DFT results

tetragonal PdPt₅Cu₂ [I4/mmm] | EAM (force field) | transverse speed of sound in a polycrystal: 2.008 km/s | elastic Debye temperature: 280.4 K
Cu2P [Fm-3m] | PBEsol (remark: without LO-TO splitting) | highest zone-center phonon frequency: 293 cm-1
orthorhombic V₂MoO₈ [Cmm2], -2% biaxial strain in the (001) plane | r2SCAN (remark: without LO-TO splitting) | highest zone-center phonon frequency: 1045 cm-1
cubic IrRu₇ [Fm-3m] | MS0 | density of states within about 0.2 eV of the Fermi level: 0.928 states/eV per atom
Ag2NiSn [P4/mmm] | MS-B86bl | volume: 16.4 Å³/atom
monoclinic Ge₂BiSbSe₅ [Cm], -1% uniaxial strain along [100] | GW (G₀W₀@HSE06) | theoretical smallest direct gap: 0.510 eV
Gd6TeO12 [R-3] | MACE-MPA-0 (machine-learned potential) | formation energy: -3.22 eV/atom
tetragonal FrInO₂ [I-42d], -2% uniaxial strain along [100] | SCAN+rVV10 | volume: 21.3 Å³/atom
hexagonal W₄VN₅ [P-6m2] | r2SCAN | volume: 9.9 Å³/atom
tetragonal NbNiSi [I4/mmm] | PBEsol | elastic constant C33: 414.7 GPa | elastic constant C44: 123.0 GPa | Drude plasma energy (mean over directions): 3.289 eV | Drude plasma energy (in the basal plane): 2.993 eV | Drude plasma energy (along c): 3.813 eV | resistivity times mean free path, ρλ (mean over directions): 14.96 10⁻¹⁶ Ω m²
orthorhombic NaAlPoTe [Ima2] | r2SCAN+D3(BJ)-ATM | static dielectric constant: 16.6
rhombohedral TlSnI₃ [R-3] | r2SCAN (remark: without LO-TO splitting) | highest zone-center phonon frequency: 115 cm-1
1T-TaS2 [P-3m1] | LDA (VWN) | density of states within about 0.2 eV of the Fermi level: 0.544 states/eV per atom | mean Fermi velocity: 4.961 10⁵ m/s
H [Pa-3], at 3 GPa | rVV10 (remark: without LO-TO splitting) | highest zone-center phonon frequency: 4368 cm-1; vs observed: H2 (P63/mmc) at ambient pressure: highest zone-centre phonon 4150 cm⁻¹ (coherent Raman spectroscopy of the Q1(0) vibron)
fluorite-type CoSi₂ [Fm-3m], +2% biaxial strain in the (001) plane | HSE06 | density of states within about 0.2 eV of the Fermi level: 0.264 states/eV per atom | mean Fermi velocity: 9.556 10⁵ m/s | energy relative to the unstrained cell: 7.050 meV/atom | mean in-plane stress, positive in tension: 4.632 GPa
tetragonal AgGaGeSe₄ [I-4], +1.2% uniaxial strain along [100] | HSE06 | volume: 25.9 Å³/atom
rhombohedral HfZrSnSe₆ [R3] | vdW-DF-cx | volume: 25.7 Å³/atom
tetragonal Ag₈Al [I4/mmm] | HSE06 | volume: 17.4 Å³/atom
tetragonal TaPt [P4/mmm] | r2SCAN+rVV10 | formation energy: -0.70 eV/atom
Tl2HSBr [P21/m] | r2SCAN | mean distance from S to its nearest neighbour: 1.348 Å
monoclinic V₂CP₂ [C2/m] | rVV10 | density of states within about 0.4 eV of the Fermi level: 0.466 states/eV per atom | highest zone-centre vibration of the computed cell: 635.7 cm⁻¹
stannite-type Cu₂ZnSiSe₄ | LDA | volume: 20.1 Å³/atom
triclinic TaAs₂ [P-1] | optB88-vdW | density of states within about 0.4 eV of the Fermi level: 0.125 states/eV per atom
C15 NbCr2 [Fd-3m], +1.6% uniaxial strain along [001], other dimensions held | PET-OMat-S (machine-learned potential) | energy relative to the unstrained cell: 3.032 meV/atom | uniaxial stress, positive in tension: 4.358 GPa